- body-centered tetragonal indium, on the r2SCAN structure: RPA B0 44 GPa; vs expt.: bulk modulus 42 GPa
- K1 S8 Sb5 (Pc): PBE lattice parameter a 8.761 Å, lattice constant b 19.709 Å, cell length c 12.634 Å, β 133.93 degrees
- Gd1 S3 Sc1 (Pnma): revPBE enthalpy of formation -1.94 eV per atom
- S11 Ta2 Tl4 (P-1): r2SCAN+D3 lattice parameter a 7.742 Å, lattice constant b 8.890 Å, cell length c 13.269 Å, unit cell angle ∠(b, c) 72.90 degrees, β 88.83 degrees, interaxial angle gamma 85.87 degrees
- cesium tetrachlorocuprate(II) (Cs2CuCl4) (Pnma): revPBE (remark: in its own antiferromagnetic order) net magnetization 0.00 μB/atom; vs expt.: Cs2CuCl4 (tetragonal layered, I4/mmm): saturation moment per atom 0.1557 μB (in the basal plane, 2 K, SQUID magnetization)
- Bi1 Cl1 O2 Pb1 (Cmcm), on the r2SCAN structure: G₀W₀@r2SCAN, plus r2SCAN's shift by spin-orbit coupling computed band gap 3.30 eV; vs expt.: optical gap 2.45 eV (at an unstated temperature, by diffuse reflectance, on a powder)
- magnetite (Fe3O4) (Fd-3m): vdW-DF-cx enthalpy of formation -1.35 eV per atom; vs expt.: formation enthalpy -1118 kJ/mol, or -1.655 eV/atom (cubic)
- calcium iridate (CaIrO3) (Cmcm): PBEsol B0 175 GPa; vs expt.: bulk modulus 181 GPa (single crystal, single-crystal compression to 8 GPa)
- Cu1 Hg1 O6 Se2 (P2_1/c): r2SCAN0 Cu spin moment 0.80 Bohr magnetons
- szomolnokite (FeSO4·H2O) (C2/c): r2SCAN+D3 (remark: D3 may have made this false) computed band gap 1.34 eV
- kagome iron germanide: HSE06+D3 enthalpy of formation -0.03 eV per atom
- body-centered orthorhombic beryllium hydride: PBE0, Reuss's bound, as under hydrostatic pressure B0 24 GPa
- silver orthovanadate (Ag3VO4) (C2/c): AM05 lattice parameter a 10.075 Å, lattice constant b 5.061 Å, cell length c 10.004 Å, β 115.66 degrees; vs expt.: a = 10.176, b = 4.978, c = 10.214 Å (single crystal, 100 K, single-crystal X-ray diffraction, on the paper's own axes)
- Cs2 Ge3 Mg1 Se8 (P2_12_12_1): vdW-DF2 lattice parameter a 7.938 Å, lattice constant b 13.207 Å, cell length c 18.519 Å; vs expt.: a = 7.663, b = 12.724, c = 17.772 Å (293 K, diffraction, on the paper's own axes)
- spinel tin(IV) nitride (Fd-3m): B3LYP B0 174 GPa; vs expt.: bulk modulus 149 GPa (γ, spinel, equation of state)
- bowieite (rhodium sesquisulfide): r²SCAN lattice parameter a 8.513 Å, lattice constant b 6.005 Å, cell length c 6.163 Å; vs expt.: a = 8.462, b = 5.985, c = 6.138 Å (diffraction, on the paper's own axes)
- dithallium tritelluride (Tl2Te3) (Cc): rVV10 V/N 36.7 Å³ per atom; vs expt.: volume 32.91 Å³/atom (diffraction)
- wittichenite (BiCu3S3): HSE06+D3 computed band gap 1.49 eV; vs expt.: optical gap 1.2 eV (direct forbidden Tauc fit, optical absorption)
- yttrium platinum antimonide (YPtSb) (F-43m): optB86b-vdW V/N 23.7 Å³ per atom; vs expt.: volume 23.05 Å³/atom (diffraction)
- Ba4Ge3S9Cl2 (P63): r2SCAN+D3 enthalpy of formation -1.64 eV per atom
- Lu (P63/mmc): vdW-DF2 lattice parameter a 3.547 Å, cell length c 5.521 Å; vs expt.: a = 3.5, c = 5.5 Å (hcp)
- Pb1 Se2 Ta1 (P-6m2): RPBE enthalpy of formation -0.59 eV per atom
- cubic perovskite potassium trifluorozincate: HSEsol ε(0) 9.0; vs expt.: static permittivity 8.85
- ulexite (NaCaB5O6(OH)6·5H2O): r2SCAN0 lattice parameter a 6.594 Å, lattice constant b 8.726 Å, cell length c 12.724 Å, unit cell angle ∠(b, c) 105.21 degrees, β 90.41 degrees, interaxial angle gamma 108.97 degrees
- tungsten (W): vdW-DF2 B0 270 GPa; vs expt.: bulk modulus 310.6 GPa (single crystal, 298 K, ultrasonic pulse superposition)
- Lu5 Si3 (P6_3/mcm): PBE0 V/N 22.6 Å³ per atom; vs expt.: volume 22.35 Å³/atom (diffraction)
- Cu2 O2 Pb1 (C2/c), on the r2SCAN structure: HISS computed band gap 2.06 eV; vs expt.: band gap 1.7 eV (powder, optical measurement)
- Ca3Al2Si3O12 (Ia-3d): vdW-DF2 lattice parameter a 12.070 Å; vs expt.: a = 11.851 Å (diffraction)
- alpha-copper(I) azide: revTPSS V/N 12.5 Å³ per atom
- D022 vanadium trialuminide: PBE net magnetization 0.00 μB/atom
- C (Fd-3m): RPBE frequency of the q = 0 transverse optical mode 1278 1/cm, LO(Γ) frequency 1278 1/cm; vs expt.: zone-centre TO phonon 1330 cm⁻¹ (diamond, 300 K), zone-centre LO phonon 1331 cm⁻¹ (diamond, Raman)
- O21 Pb4 Se6 V2 (Fdd2), on the r2SCAN structure: B3LYP computed band gap 3.92 eV